rhombohedral Na3LuCl6 in R3 by HSE06 -> volume 26 Å³/atom
hexagonal LiVTe2 in P-6m2 by SevenNet-l3i5 (machine-learned potential) -> volume 24 Å³/atom
monoclinic Zn2SSe in Cm, +1% uniaxial strain along [100] by GGA-PBEsol -> volume 21 Å³/atom
orthorhombic PuCo2Si2 in Fmmm by GGA-PBEsol -> volume 14 Å³/atom
monoclinic V7Mo2 in C2/m by PET-MAD-S 1.6 (machine-learned potential) -> volume 14 Å³/atom
triclinic C14H12N2S4 in P-1, at 2 GPa by HSE06+D3 -> volume 10 Å³/atom
hexagonal Ti4ZnSiC2 in P-6m2 by r²SCAN -> volume 13 Å³/atom
rhombohedral Cd4La3GdPd8 in R-3m by PET-OMat-S (machine-learned potential) -> volume 22 Å³/atom
rhombohedral In2Ga2Al3Sb7 in R3m by GGA-PBEsol -> volume 31 Å³/atom
Sc2TiNbGe2 in P-4m2 by r²SCAN -> volume 19 Å³/atom
La2Pt3Ag3 in Amm2 by r²SCAN -> volume 21 Å³/atom
monoclinic W2SeTe3 in Pm by rev-vdW-DF2 -> volume 25 Å³/atom
rhombohedral Cs2Rb2HgSb2 in R-3m, +2% biaxial strain in the (0001) plane by GGA-PBEsol -> volume 52 Å³/atom
tetragonal Hf2CN in P4/nmm by GGA-PBEsol -> volume 12 Å³/atom
rhombohedral bismuth ferrite by r2SCAN+rVV10 -> volume 12 Å³/atom; vs lab value: volume = 12.36 Å³/atom (296 K, diffraction)
monoclinic PtPd3P in C2/m, +2% biaxial strain in the (001) plane by mBEEF -> volume 15 Å³/atom